DFT results

Within MACE-MPA-0 (machine-learned potential), rutile TiO2 (space group P42/mnm) (remark: without LO-TO splitting) is found to have a highest phonon wavenumber at q = 0 (without LO–TO splitting) of 761 cm⁻¹. As measured, it has a highest zone-centre phonon of 826 cm⁻¹ (rutile, Raman-active B2g mode).
ordered Ga0.75Al0.25P0.5Sb0.5 (space group Pmm2, No. 25) was studied in SevenNet-0 (machine-learned potential) (remark: without LO-TO splitting), where its highest phonon wavenumber at q = 0 (without LO–TO splitting) equals 365 cm⁻¹.
zinc blende Si0.5Ge0.5 (-1.5% biaxial strain in the (001) plane) was studied in Tersoff (force field) (remark: without LO-TO splitting), where its highest phonon wavenumber at q = 0 (without LO–TO splitting) equals 461 cm⁻¹. In experiments on Si0.5Ge0.5 (diamond-type random alloy, Fd-3m), the highest zone-centre phonon is 490 cm⁻¹ (film, 300 K, Raman scattering).
Within PET-MAD-S 1.6 (machine-learned potential), ZrPtSi (space group Pnma) (remark: without LO-TO splitting) is found to have a highest phonon wavenumber at q = 0 (without LO–TO splitting) of 366 cm⁻¹.
MnFe4Ni11 (space group Cm, No. 8) was studied in MACE-MPA-0 (machine-learned potential) (remark: without LO-TO splitting), where its highest phonon wavenumber at q = 0 (without LO–TO splitting) equals 256 cm⁻¹.
Within SevenNet-0 (machine-learned potential), Cr2NbC3 (space group P-3m1, No. 164) (remark: without LO-TO splitting) is found to have a highest phonon wavenumber at q = 0 (without LO–TO splitting) of 601 cm⁻¹.
hcp Al (space group P63/mmc) (+1% biaxial strain in the (0001) plane, other dimensions held) was studied in DFT (PBE) (remark: without LO-TO splitting), where its highest phonon wavenumber at q = 0 (without LO–TO splitting) equals 296 cm⁻¹.
Within SevenNet-0 (machine-learned potential), ordered AlAs0.25P0.75 (space group P-43m, No. 215) (remark: without LO-TO splitting) is found to have a highest phonon wavenumber at q = 0 (without LO–TO splitting) of 383 cm⁻¹.